Simulation summary

Compound, Symmetry, Case, experimental value, Method, Result
Ni2P2O7, P-31m, -, "Ni2P2O7 (β, C2/m): density = 4.1698 g/cm³ (single crystal, 853 K, X-ray density, high-temperature Weissenberg X-ray)", r2SCAN+U, theoretical density 3.75 g/cc; ΔE vs. competing phases 27 meV atom⁻¹
AgSbS₂, Fd-3m, -, -, "a learned potential, harmonic, on a structure that the potential relaxed and DFT didn't", "wavenumber of the lowest-lying q = 0 optical phonon computed with an ML potential (negative for an unstable mode) -8 cm^-1; ML-potential frequency of the top Gamma-point phonon excluding the LO shift 257 cm^-1; lowest cell-doubling zone-boundary phonon frequency (MLIP, imaginary modes shown as negative) -107 cm^-1; wavenumber of the largest imaginary mode from a machine-learned force field (written as negative, 0 if absent) -107 cm^-1; maximum phonon frequency (machine-learning potential) 271 cm^-1"
LaF, I4₁/amd, -, -, r2SCAN+rVV10, enthalpy of formation -2.96 eV atom⁻¹
MgCuOF₂, P6₃/mmc, -, -, r2SCAN meta-GGA, V/N 14.2 Å³ per atom
rhombohedral graphite (C), -, no spin, "C (diamond, Fd-3m): shear modulus = 532.6 GPa (single crystal, GHz-ultrasonic interferometry), Young's modulus = 1140 GPa", r2SCAN+rVV10, modulus of rigidity 121 GPa; elastic modulus (E) 292 GPa
Ru₃Fe₆HfY₂B₆, R-3m, -, -, r2SCAN meta-GGA, V/N 11.6 Å³ per atom
Mg₃Cs₄F₁₀, Cmce, -, -, HSE06 hybrid DFT, theoretical electronic band gap 8.54 eV
AlMn₂O₂F₃, P-1, -, -, r2SCAN+U, theoretical density 3.92 g/cc; ΔE vs. competing phases 49 meV atom⁻¹
IrCo₄Y, P-6m2, -, -, r2SCAN meta-GGA, largest atom-resolved magnetic moment 1.96 Bohr magnetons; net magnetization 1.01 T; absolute DOS spin polarization at EF 75 %; energetic preference for ferromagnetism over the lowest-lying alternative ordering 62 meV per magnetic atom
Mn₂Ti₄C₅As, P6₃/mmc, -, -, DFT (PBEsol), theoretical density 5.96 g/cc; ΔE vs. competing phases 12 meV atom⁻¹; total DOS at the Fermi energy 0.37 per eV per atom
Fe₂Ti₅GeC₅, P4/mmm, "double counting: fixed, bands: r2scan, kelvin: 600", -, r2SCAN+DMFT at 600 K with a fixed double counting, "percentage of magnetic-ion-derived states at the poorer edge of the DMFT gap Eg, reported as 0 if Eg is zero or set by a wide band 0.00 %"
β-Ti₂Se, -, -, -, r2SCAN meta-GGA, enthalpy of formation -0.92 eV atom⁻¹
K2Fe2Si2O7(O2), P-1, -, -, r2SCAN meta-GGA, modulus of rigidity 24 GPa; elastic modulus (E) 58 GPa
Cr6PdGa4, I4/mmm, -, -, r2SCAN meta-GGA, largest atom-resolved magnetic moment 2.64 Bohr magnetons; net magnetization 0.00 T; absolute DOS spin polarization at EF 0.00 %
NbHfMgLiO₆, R3, -, -, r2SCAN meta-GGA, modulus of rigidity 88 GPa; elastic modulus (E) 220 GPa
AgInO₅As, C2/m, -, -, r2SCAN+rVV10, V/N 14.7 Å³ per atom